Volume: calculated and measured

Ba2TiS4 (Pnma): calculated: r2SCAN+rVV10 27.25 Å³/atom; DFT-r2SCAN 27.94 Å³/atom | measured: 27.27 Å³/atom (diffraction)
RhTe (P63/mmc): calculated: DFT-PBE 20.61 Å³/atom; DFT-r2SCAN 19.98 Å³/atom; DFT-PBEsol 19.47 Å³/atom | measured: 19.51 Å³/atom (diffraction)
low-temperature phase MnBi (P63/mmc): calculated: optB88-vdW 22.86 Å³/atom; DFT-r2SCAN 24.32 Å³/atom; DFT-PBEsol 21.71 Å³/atom | measured: 24.50 Å³/atom (diffraction)
Cs3InP2 (P-1): calculated: r2SCAN+rVV10 37.52 Å³/atom | measured: 38.09 Å³/atom (diffraction)
SnClF (Pnma): calculated: optB86b-vdW 22.09 Å³/atom; r2SCAN+rVV10 22.05 Å³/atom; DFT-r2SCAN 23.36 Å³/atom | measured: 22.59 Å³/atom (diffraction)
C8H7CuIN3 (P-1): calculated: r2SCAN+rVV10 11.11 Å³/atom | measured: 11.83 Å³/atom (298 K, diffraction)
Tb3In5S12 (P21/m): calculated: DFT-HSE06 22.55 Å³/atom; DFT-r2SCAN 22.64 Å³/atom | measured: 22.64 Å³/atom (diffraction); 22.64 Å³/atom (diffraction)
D03 TbMg3: calculated: MACE-MPA-0 (machine-learned potential) 24.46 Å³/atom; DFT-PBE 24.6 Å³/atom; DFT-PBEsol 24 Å³/atom | measured: 24.27 Å³/atom (diffraction)
CeP5O14 (Pmna): calculated: r2SCAN+U 13.28 Å³/atom | measured: 13.10 Å³/atom (293 K, diffraction)
CuGaO2 (Pna21): calculated: DFT-PBEsol 11.66 Å³/atom; DFT-PBE 12.32 Å³/atom; DFT (LDA) 11.3 Å³/atom | measured: 11.90 Å³/atom (293 K, diffraction)
Ni(H2PO2)2·6H2O (C2/c): calculated: r2SCAN+rVV10 8.56 Å³/atom | measured: 9.18 Å³/atom (293 K, diffraction)
C6H20CuMnO16 (P-1): calculated: r2SCAN+U+rVV10 8.38 Å³/atom | measured: 8.78 Å³/atom (293 K, diffraction)
CsLu7Se11 (Cmce): calculated: DFT-PBEsol 27.51 Å³/atom; DFT-HSE06 28.98 Å³/atom; DFT (LDA) 26.46 Å³/atom | measured: 28.19 Å³/atom (293 K, diffraction)
C20H14I2N4O2 (P-1): calculated: r2SCAN+rVV10 11.54 Å³/atom | measured: 12.58 Å³/atom (293 K, diffraction); 12.40 Å³/atom (293 K, diffraction)
ErHCl (R-3m): calculated: r2SCAN+D3(BJ) 18.03 Å³/atom; rVV10 18.91 Å³/atom; r2SCAN+rVV10 17.53 Å³/atom | measured: 17.95 Å³/atom (diffraction)
BaCdP2O7 (P-1): calculated: DFT-r2SCAN 13.6 Å³/atom; r2SCAN+rVV10 13.35 Å³/atom | measured: 13.45 Å³/atom (diffraction)